Calculated properties

## beta-Si3N4 (space group P63/m), (0001) facet, film thickness 4.4 Å
HSE06@PBE results
electron affinity (EA): 4.21 eV
expt.: Si3N4 (amorphous): electron affinity = 2.1 eV

## PbFCl-type BaHCl, (1 0 0) facet, film thickness 4.4 Å
HSE06 hybrid DFT results
electron affinity (EA): 1.31 eV

## MgHg2S2Se (space group P3m1), (11-20) facet, film thickness 8.4 Å
DFT (PBEsol) results
electron affinity (EA): 4.55 eV

## AlCl3 (space group C2/m), sheet, layer count 2
PBE+D3(BJ) results
electron affinity (EA): 2.51 eV

## Mg2SSe (space group R3m), (11-20) surface, 10.3 Å film
DFT (PBE) results
electron affinity (EA): 3.32 eV

## Pb3S2Se (space group P-3m1), (10-10) facet, film thickness 14.6 Å
RPBE results
electron affinity (EA): 3.77 eV

## KAg2AsO4 (space group I-42m), (1 0 0) facet, film thickness 5.9 Å
r2SCAN meta-GGA results
electron affinity (EA): 4.20 eV

## 4H-SiC, (10-10) facet, H-terminated 8.0 Å slab
DFT (PBEsol) results
electron affinity (EA): 2.37 eV

## rock-salt CdS (space group Fm-3m), (001) surface, 10.8 Å film
HSE06 hybrid DFT results
electron affinity (EA): 4.37 eV
expt.: CdS (P63mc): electron affinity = 4.8 eV (single crystal, photoemission)

## PbSb2O6-type CaSb2O6 (space group P-31m), (11-20) surface, 7.9 Å film
DFT (PBEsol) results
electron affinity (EA): 5.44 eV

## GaAl2AsSb2 (space group Imm2), (0 1 0) facet, film thickness 19.1 Å
r2SCAN meta-GGA results
electron affinity (EA): 4.24 eV

## Al5P3As2 (space group R3m), (11-20) facet, film thickness 3.9 Å
DFT (PBEsol) results
electron affinity (EA): 3.83 eV

## BiSb3Se2Te4 (space group Pm), sheet, layer count 2
PBE+D3(BJ) results
remark: doubtful
electron affinity (EA): 4.14 eV

## SrTaNO2 (space group Pmc21), (0 1 0) facet, film thickness 23.0 Å
r2SCAN meta-GGA results
electron affinity (EA): 3.91 eV

## Bi2O3 (space group R-3c), (0001) facet, film thickness 4.6 Å
DFT (PBEsol) results
electron affinity (EA): 2.75 eV

## GeSb2Se4 (space group R3m), sheet, 1-layer
r²SCAN+rVV10 results
remark: doubtful
electron affinity (EA): 4.69 eV